Calculated properties

PBEsol predicts that Pb3Si3C8 (space group R3m) (keeping the Ge3Si3C8 lattice) (remark: doubtful: the average over energy may be far from the value at the Fermi level itself, and can even change the other way) has a DOS within ~0.4 eV of E_F of 0.099 states/eV per atom. EV93 gives Fe12Si5 (space group R32) a DOS within ~0.4 eV of E_F of 0.760 states/eV per atom, a DOS spin polarization near E_F of -39.62 % and a largest local magnetic moment (spin contribution) of 2.585 μB. r²SCAN predicts that the La-Fe-Al compound LaFe4Al8 (space group I4/mmm) (non-spin-polarized) has a DOS within ~0.4 eV of E_F of 0.939 states/eV per atom and a relative energy vs. the run started from ferromagnetic order of 543.1 meV per Fe atom. OFR2 gives yttrium iridium telluride (Y4IrTe3) (space group I4/mmm) a DOS within ~0.4 eV of E_F of 0.746 states/eV per atom. r²SCAN predicts that TaNb2SiC4 (space group P3m1) (ordered P3m1 structure with 10% unlike-atom pairs) has a DOS within ~0.4 eV of E_F of 0.399 states/eV per atom and an energy relative to the P3m1 ordering with 40% unlike pairs of 1.721 meV per atom. r²SCAN+SOC gives Y7LuC3N (space group R3m) a DOS within ~0.4 eV of E_F of 0.668 states/eV per atom. r²SCAN gives the Cu-Ag-Zn compound Cu3Ag2Zn (space group Cmmm) (keeping the Au3Ag2Zn lattice) a DOS within ~0.4 eV of E_F of 0.312 states/eV per atom. PBEsol gives hafnium nickel silicide (Hf3Ni4Si4) (space group Immm) a DOS within ~0.4 eV of E_F of 0.374 states/eV per atom. PBEsol gives the Ti-W-Mo-Co compound Ti2WMoCo8 (space group P3m1) (shear strain of +5.4% between the [0001] and [1-100] directions) a DOS within ~0.4 eV of E_F of 1.429 states/eV per atom, a DOS spin polarization near E_F of -10.81 %, a largest local magnetic moment (spin contribution) of 0.731 μB, an elastic strain energy of 9.325 meV per atom and a σ_shear of 4.568 GPa. rev-vdW-DF2 gives ordered WSe1.2Te0.8 (space group P-3m1) a DOS within ~0.4 eV of E_F of 0.423 states/eV per atom. PBEsol gives Sn3GeSi8 (space group Cm) (-0.75% uniaxial strain along [001]) a DOS within ~0.4 eV of E_F of 0.122 states/eV per atom, an elastic strain energy of 0.374 meV per atom and a uniaxial stress σ (positive in tension) of -0.643 GPa. HSE06 predicts that NbMoTi4Si2C8 (space group Pm) has a DOS within ~0.4 eV of E_F of 0.199 states/eV per atom. AM05 predicts that lanthanum chromium nitride (La3Cr2N6) (space group I4/mmm) (AFM, alternating (110) planes) has a DOS within ~0.4 eV of E_F of 0.631 states/eV per atom and a largest local magnetic moment (spin contribution) of 0.403 μB. TM predicts that BaOsGeO6 (space group P-31m) has a DOS within ~0.4 eV of E_F of 0.809 states/eV per atom. PBEsol predicts that Ba4Co4SiGe3 (space group I4mm) ((001) biaxial strain, ε = +0.5%) has a DOS within ~0.4 eV of E_F of 0.797 states/eV per atom, an elastic strain energy of 0.350 meV per atom and an average of the two in-plane principal stresses (tension taken as positive) of 0.441 GPa. r²SCAN+D3(BJ) predicts that copper tin oxide (CuSn2O3) (space group P4mm) (+1.5% uniaxial strain parallel to [110]) has a DOS within ~0.4 eV of E_F of 0.253 states/eV per atom, an elastic strain energy of 1.950 meV per atom and a uniaxial stress σ (positive in tension) of 2.800 GPa. r²SCAN gives TaW3Mo4Ru4Pt4 (space group Immm) ((001) biaxial strain, ε = -4.5%) a DOS within ~0.4 eV of E_F of 0.647 states/eV per atom, an elastic strain energy of 107.3 meV per atom and an average of the two in-plane principal stresses (tension taken as positive) of -26.68 GPa. rev-vdW-DF2 predicts that Hf5S2Se6Te2 (space group P3m1) ((0001) biaxial strain, ε = +1.2%) has a DOS within ~0.4 eV of E_F of 0.224 states/eV per atom, an elastic strain energy of 2.507 meV per atom and an average of the two in-plane principal stresses (tension taken as positive) of 1.437 GPa. LDA predicts that the Mn-Al compound MnAl12 (space group Im-3) (at a pressure of 5 GPa) has a DOS within ~0.4 eV of E_F of 0.275 states/eV per atom. r²SCAN+rVV10 predicts that the Nb-Ta-Mo compound NbTa5Mo6 (space group Immm) (keeping the NbW5Mo6 lattice) has a DOS within ~0.4 eV of E_F of 0.657 states/eV per atom. SCAN gives the Mn-Au compound MnAu5 (space group Pmmn) (FM) a DOS within ~0.4 eV of E_F of 0.308 states/eV per atom, a DOS spin polarization near E_F of -19.00 % and a largest local magnetic moment (spin contribution) of 4.285 μB. PBEsol predicts that Pt7Ge3Si (space group P-6m2) has a DOS within ~0.4 eV of E_F of 0.407 states/eV per atom. PBEsol predicts that vanadium ruthenium gallium silicide (V4Ru8Ga3Si) (space group Pmmm) (-3% uniaxial strain parallel to [010]) has a DOS within ~0.4 eV of E_F of 0.554 states/eV per atom, an elastic strain energy of 12.35 meV per atom and a uniaxial stress σ (positive in tension) of -10.04 GPa. LDA predicts that the U-Au compound UAu2 (space group Cmmm) ((001) biaxial strain, ε = +1%) has a DOS within ~0.4 eV of E_F of 1.666 states/eV per atom, an elastic strain energy of 3.798 meV per atom and an average of the two in-plane principal stresses (tension taken as positive) of 3.170 GPa. r²SCAN gives Co2Cu5Ni5 (space group C2/m) (-0.75% biaxial strain in the (001) plane) (remark: doubtful: the average over energy may be far from the value at the Fermi level itself, and can even change the other way) a DOS within ~0.4 eV of E_F of 0.834 states/eV per atom. rVV10 gives tantalum platinum selenide (TaPt3Se8) (space group C2/m) (+1.6% uniaxial strain parallel to [001]) a DOS within ~0.4 eV of E_F of 0.354 states/eV per atom, an elastic strain energy of 1.563 meV per atom and a uniaxial stress σ (positive in tension) of 1.296 GPa. LDA (VWN) predicts that zirconium niobium tin sulfide (Zr2NbSnS8) (space group P2/m) has a DOS within ~0.4 eV of E_F of 0.282 states/eV per atom. HSE06 predicts that molybdenum copper sulfide (MoCu3S4) (space group P-42m) has a DOS within ~0.4 eV of E_F of 0.252 states/eV per atom. optB88-vdW gives W5Te8 (space group C2/m) (+0.75% uniaxial strain along [001]) a DOS within ~0.4 eV of E_F of 0.592 states/eV per atom. As measured, URh2Si2 (I4/mmm) has an ordered moment of 1.96 μB (powder, for U, 4.2 K, neutron diffraction). PBEsol+SOC gives URh2Si2 (space group I4/mmm) a DOS within ~0.4 eV of E_F of 1.261 states/eV per atom, a largest local magnetic moment (spin contribution) of 1.274 μB and a maximum on-site orbital magnetic moment (absolute value) of 2.037 μB. MS-B86bl gives NiPdZn10 (space group Imm2) a DOS within ~0.4 eV of E_F of 0.281 states/eV per atom. PBEsol predicts that the Co-Pt-Pd-Al compound Co3PtPd3Al (space group C2/c) has a DOS within ~0.4 eV of E_F of 1.093 states/eV per atom, a DOS spin polarization near E_F of -64.67 % and a largest local magnetic moment (spin contribution) of 1.742 μB.